First-principles data

Crystal & Space group & Theory & Remark & Computed energy band gap [eV] & experimental value \\
\hline
rhombohedral CdSb$_2$Se$_4$ & R-3m & HSE06 & - & 0.58 & - \\
tetragonal CaZnGeO$_4$ & I-4 & r2SCAN & - & 3.65 & - \\
monoclinic Ti$_3$O$_2$S$_4$ & C2/m & HSE06 & - & 1.09 & - \\
orthorhombic Ag2BaSnSe4 & I222, No. 23 & HSE06 & - & 0.87 & band gap 1.42 eV (orthorhombic) \\
rhombohedral CdZnSe$_2$ & R3m & an optimally tuned hybrid with spin-orbit coupling & - & 2.10 & CdZnSe2 (alloy, F-43m): band gap 2.1 eV (experimental value quoted from Adachi's 2009 compilation) \\
Ruddlesden–Popper Li$_2$SrNb$_2$O$_7$ & I4/mmm & DD-r²SCANH with spin-orbit coupling & - & 3.79 & - \\
orthorhombic BaAu$_2$GeS$_4$ & I222 & HSE06 & - & 1.55 & - \\
tetragonal HgZnCl$_4$ & P-42c & HSE06+D3 & - & 3.86 & - \\
tetragonal rubidium aluminate (RbAlO$_2$) & I-42d & HSE06 & - & 5.73 & - \\
orthorhombic Li$_5$ReN$_4$ & Pmmn & HSE06 & - & 4.08 & - \\
rhombohedral antimonous chloride (SbCl$_3$) & R3c & PBE+D3 & - & 2.63 & - \\
rhombohedral CsAgF$_6$ & R-3m & r²SCAN+rVV10 & - & 2.12 & - \\
CdXe3 & P63/mmc & HSE06 & - & 4.02 & - \\
β-zirconium monosilicide & - & PBE & - & 0.00 & ZrSi (phase not stated): band gap 0 eV (metallic, no gap) \\
CaPO3F & P21/m & r2SCAN & - & 5.99 & - \\
orthorhombic TlAsO$_3$ & Pma2 & HSE06 & - & 4.35 & - \\
trigonal Cu$_3$Sn$_4$Te$_2$I$_7$ & P3m1 & HSE06+D3 & - & 0.79 & - \\
tetragonal rhenium nitride tetrachloride (ReNCl$_4$) & I4 & HSE06 & - & 1.90 & - \\
Ba2SmTaO6 & C2/m & DD-r²SCANH & 4f levels left out & 6.01 & - \\
monoclinic silver tetrafluoroaurate (AgAuF$_4$) & C2/m & DD-r²SCANH with spin-orbit coupling & - & 3.50 & - \\
hexagonal Sr$_{10}$V$_6$O$_{25}$ & P-6 & HSE06 & - & 3.55 & - \\
orthorhombic dipotassium triselenide (K$_2$Se$_3$) & Cmc2$_1$ & G0W0 with spin-orbit coupling & - & 2.07 & - \\
monoclinic ZnBe(SeCN)$_4$ & P2$_1$ & DD-RSH-CAM with spin-orbit coupling & - & 6.12 & - \\
rock-salt SrTe & Fm-3m & HSE06 & - & 2.48 & smallest direct gap 3.6 eV (optical spectroscopy) \\
orthorhombic Tilden's reagent (NOCl) & Pnma & HSE06+D3 & - & 3.46 & - \\
orthorhombic Ho$_2$ScTaO$_7$ & Imma & GW (G0W0@r²SCAN) & 4f levels left out & 4.96 & - \\
Ac2O2Te & P-3m1 & DD-r²SCANH with spin-orbit coupling & - & 2.16 & - \\
AlB2-type titanium diboride & P6/mmm & PBE & - & 0.00 & band gap 0 eV (a metal, no gap) \\
PtPo2 & P-3m1 & r²SCAN+D4 & - & 0.00 & - \\
RbMo2SbO8 & Cc & DD-r²SCANH with spin-orbit coupling & - & 3.62 & - \\
rock-salt PbTe & Fm-3m & HSE06 & - & 1.14 & band gap 0.3 eV (rock-salt) \\
LiMoIr6 & P-6m2 & r2SCAN & - & 0.00 & - \\